Computed values

compound & symmetry & system & theory & result & observed \\
\hline
AgAsO3 & #160 & - & SevenNet-l3i5 (machine-learned potential) & volume 15.9 Å³ per atom & AgAsO3 (Pca21): volume 13.57 Å³/atom (diffraction) \\
jacutingaite (Pt2HgSe3) & - & - & PBE & density of states within about 0.4 eV of the Fermi level 0.184 states/eV per atom & - \\
ZrSeTe & - & 2D sheet & PBEsol & density of states within about 0.2 eV of the Fermi level 0.223 states/eV per atom & - \\
GeSi3O8 & #12 & +2% uniaxial strain along [001] & rigid-ion Morse (force field) & volume 8.7 Å³ per atom & - \\